compound, symmetry, method, estimated position of the lowest-energy 4f–5d absorption of trivalent cerium [eV]
HfBa₄O₆, No. 167, "r²SCAN+U ΔSCF, scaled to measurement", 2.28
Mg₃SrSiN₄, No. 88, "r²SCAN+U ΔSCF, scaled to measurement", 2.54
GdNaO₂, No. 141, "PBEsol ΔSCF, scaled to measurement", 3.10
Ga₃Sr₃Ge₂SbO₁₄, No. 150, "PBEsol ΔSCF, scaled to measurement", 3.45
Ga₃LaBaO₇, No. 35, "r²SCAN+U ΔSCF, scaled to measurement", 3.58
LaSi₃N₅, No. 19, "r²SCAN+U ΔSCF, scaled to measurement", 3.51
ZrCa₂O₄, No. 55, "r²SCAN+U ΔSCF, scaled to measurement", 2.87
sodium lutetium sulfide, No. 166, "r²SCAN+U ΔSCF, scaled to measurement", 2.40
SrBrCl, No. 62, "r²SCAN+U ΔSCF, scaled to measurement", 4.28
ordered Sr₀.₈Ca₀.₂O, No. 166, "r²SCAN+U ΔSCF, scaled to measurement", 2.39
Lu2Sn2O7, Fd-3m, "r²SCAN+U ΔSCF, scaled to measurement", 3.24
La3Si2O7Cl3, P21, "r²SCAN+U ΔSCF, scaled to measurement", 3.94
Ba2ZnSi2O7, C2/c, "r²SCAN+U ΔSCF, scaled to measurement", 3.83
Ca₂P₂S₆, No. 14, "r²SCAN+U ΔSCF, scaled to measurement", 3.09
MgLuKSe₃, No. 63, "r²SCAN+U ΔSCF, scaled to measurement", 2.66
CaSbF₅, No. 9, "PBEsol ΔSCF, scaled to measurement", 4.33
BaSiN₂, No. 64, "PBEsol ΔSCF, scaled to measurement", 3.32
Ba₂LaC₃O₉F, No. 11, "r²SCAN+U ΔSCF, scaled to measurement", 4.62
LuO₂H, No. 166, "r²SCAN+U ΔSCF, scaled to measurement", 2.75
monocalcium aluminate, No. 11, "PBEsol ΔSCF, scaled to measurement", 3.20
barium thiosilicate, No. 11, "PBEsol ΔSCF, scaled to measurement", 3.31
GdCsSiS₄, No. 19, "PBEsol ΔSCF, scaled to measurement", 2.99
ZrSr₇Si₆O₂₁, No. 148, "PBEsol ΔSCF, scaled to measurement", 3.90
KGdC₂O₆, No. 15, "PBEsol ΔSCF, scaled to measurement", 3.44